DFT results

Mg4IrNiIn2 [P-6m2] was studied in DFT (r2SCAN), where its unit-cell edge length a equals 4.561 Å and its c-axis lattice parameter equals 8.386 Å.

Within DFT (PBEsol), Cu3Sn [P63/mmc, No. 194] is found to have a volume of 13.9 A^3/atom. When Cu3Sn (Cmcm) is measured, the volume is 14.28 Å³/atom (293 K, diffraction).

Within DFT (PBEsol), a thin film exposing the (100) face of Sc2Pt5Zn (around 8 Å in thickness, indices relative to the ordered structure's axes, outermost Pt exchanged for Ir) is found to have a mean distance to the closest neighbouring atom of 2.611 Å, a height difference Δz between the highest and lowest atoms of 7.624 Å and a minimum distance d_min from a substitution site to any atom in the rest of the slab of 2.498 Å.

Nb on the Ti site (Nb_Ti) in Ti2WAl [Fm-3m, No. 225] (1-in-16 replacement) was studied in rev-vdW-DF2 (remark: doubtful: it includes the strain energy of another functional's geometry), where its substitution energy equals 0.25 eV.